DFT results

| crystal | symmetry | method | remark | result | measured |
|---|---|---|---|---|---|
| InMoZr2 | P4/mmm | r2SCAN meta-GGA | - | states at the Fermi level per eV per atom of its element (Zr 4d) 0.49; states at the Fermi level per eV per atom of its element (Mo 4d) 0.70; states at the Fermi level per eV per atom of its element (In 5s) 0.009; states at the Fermi level per eV per atom of its element (In 5p) 0.36 | - |
| Li4TaO5 | I4/m | r2SCAN meta-GGA | - | net spin moment (with spin-orbit coupling) 1.00 μB per formula unit | - |
| K2PCl5 | I4mm | r2SCAN+rVV10 shifted to the HSE06 gap | - | refractive index at 589 nm (across c) 2.00; refractive index at 589 nm (along c) 1.74 | - |
| CaCl6MgTl2 | C2/m | r2SCAN meta-GGA | - | r2SCAN gap without the coupling 4.44 eV | - |
| FePS | Pmn21 | r2SCAN meta-GGA | - | energy of formation -0.48 eV/atom | - |
| C10H8Br2CdN2 | Pban | r2SCAN+rVV10 | - | mean electron mass 5.50 m_e | - |
| ZnCoTe3O8 | C2 | r2SCAN+U | - | elastic constant (C44) 19.5 GPa; elastic constant (C55) 38.8 GPa; elastic constant (C66) 16.3 GPa; elastic constant (C15) 1.7 GPa; elastic constant (C25) 6.5 GPa; elastic constant (C35) 1.1 GPa | - |
| BiNi2O6Tb | R3 | r2SCAN+U | - | electron density of states mass 0.45 m_e; effective density of conduction states at 300 K 7.6e+18 per cm³; distance to the next conduction band of its spin 2.82 eV; distance to the conduction bottom of the other spin 0.01 eV; hole mass 6.0 m_e; hole density of states mass 9.9 m_e | - |
| Cr3Ni2Rh3 | Immm | r2SCAN meta-GGA | metallic, and in good metals electrons carry most of the heat | bulk over shear modulus 1.82; longitudinal sound speed 5.99 km/s; transverse sound speed 3.37 km/s; mean sound speed 3.75 km/s; Debye temperature 478 K; minimum lattice thermal conductivity 1.3 W/(m K) | - |
| Co2FeGe | P4/mmm | r2SCAN meta-GGA | - | permittivity at 633 nm (ε1) 8.2; permittivity at 633 nm (ε2) 29 | - |
| O6Pb2PuSr | C2/m | r2SCAN meta-GGA | - | net moment 0.20 μB/atom | - |
| C11H15N5O6 | P21 | r2SCAN+rVV10 | - | electrons per atom (filled shells, N 2p) 3.2; band centre from the valence band top (filled shells, N 2p) -5.25 eV | - |
| Au4Pd3Zr | Immm | r2SCAN meta-GGA | - | volume 16.8 Å³/atom | - |
| Al3Mg3PdSn2 | P-62m | r2SCAN meta-GGA | - | colour CIELAB (L*) 83; colour CIELAB (a*) 4; colour CIELAB (b*) -1; colour CIELAB (C*) 5 | - |
| O9Sr3Ta2V | P-3m1 | r2SCAN+U | - | electrons per atom (filled shells, Ta 5d) 2.5; band centre from the valence band top (filled shells, Ta 5d) -6.75 eV; electrons per atom (filled shells, V 3d) 3.4; band centre from the valence band top (filled shells, V 3d) -1.80 eV; electrons per atom (filled shells, O 2p) 5.1; band centre from the valence band top (filled shells, O 2p) -5.37 eV | - |
| CrRh5 | Cmmm | r2SCAN meta-GGA | metallic, and in good metals electrons carry most of the heat | bulk over shear modulus 1.59; longitudinal sound speed 6.21 km/s; transverse sound speed 3.63 km/s; mean sound speed 4.02 km/s; Debye temperature 502 K; minimum lattice thermal conductivity 1.3 W/(m K) | - |
| NbTiZr | Pm | r2SCAN meta-GGA | - | energy above hull 118 meV/atom; cohesive energy 5.48 eV/atom; density 6.59 g/cm³ | - |
| InO6PuSr2 | P21/c | r2SCAN+U | - | quadrupole coupling size (In) 22.6 MHz; highest NQR line (In) 3.45 MHz | - |
| Ge2O27W9 | Cm | r2SCAN+U | - | nearest neighbours (W–O) 1.80 Å; nearest neighbours (Ge–O) 1.85 Å | - |
| rock-salt NpTe | - | r2SCAN+rVV10 | - | bulk modulus 63 GPa | bulk modulus = 62 GPa |
| HgScF5 | Immm | r2SCAN+rVV10 | - | hole mass (along c) 0.79 m_e; hole mass (along a) 2.3 m_e | - |
| GaNb4Te4Se4 | F-43m | r2SCAN+rVV10 | - | bulk over shear modulus 2.19; longitudinal sound speed 3.92 km/s; transverse sound speed 2.09 km/s; mean sound speed 2.33 km/s; Debye temperature 236 K; minimum lattice thermal conductivity 0.52 W/(m K) | - |
| Ag4CuSe8Sn3 | C2/m | r2SCAN meta-GGA | - | mean Bader charge (Ag) 0.39 e; mean Bader charge (Cu) 0.56 e; mean Bader charge (Sn) 1.14 e; mean Bader charge (Se) -0.69 e | - |
| Al3Ni2Ti | P4/mmm | r2SCAN meta-GGA | - | mean Bader basin volume (Ti) 13.0 Å³; mean Bader basin volume (Ni) 18.4 Å³; mean Bader basin volume (Al) 9.7 Å³ | - |
| BiPo2Tl | R-3m | r2SCAN+rVV10 | - | bulk over shear modulus 1.76; longitudinal sound speed 2.50 km/s; transverse sound speed 1.42 km/s; mean sound speed 1.58 km/s; Debye temperature 142 K; minimum lattice thermal conductivity 0.27 W/(m K) | - |
| C8H4Br2O2 | C2/c | r2SCAN+rVV10 | - | volume 12.7 Å³/atom | volume = 13.29 Å³/atom (200 K, diffraction) |
| As2Dy2Ni | P63/mmc | r2SCAN meta-GGA | - | width of hyperbolic range 0.14 eV; mean interband ε2 from 800 to 2500 nm 14 | - |
| C6H9IO4 | P212121 | r2SCAN+rVV10 | - | volume 9.2 Å³/atom | volume = 9.51 Å³/atom (120 K, diffraction) |
| C12H8N4S4Zn | C2/c | HSE06 hybrid DFT | - | calculated band gap 3.76 eV | - |
| Co8Ni3 | C2/m | r2SCAN meta-GGA | - | plasma frequency 6.46 eV; rms Fermi velocity 4.78 ×10⁵ m/s; resistivity times mean free path 7.86 ×10⁻¹⁶ Ω m²; lowest plasma frequency 6.36 eV; highest plasma frequency 6.56 eV; resistivity times mean free path along best axis 6.86 ×10⁻¹⁶ Ω m² | - |
| KBe2ScCl8 | R-3 | r2SCAN+rVV10 | - | energy above hull 38 meV/atom; cohesive energy 4.01 eV/atom; density 2.36 g/cm³ | - |
| TlCuBr2F | P4/mmm | r2SCAN meta-GGA | - | net moment 0.00 μB/atom | - |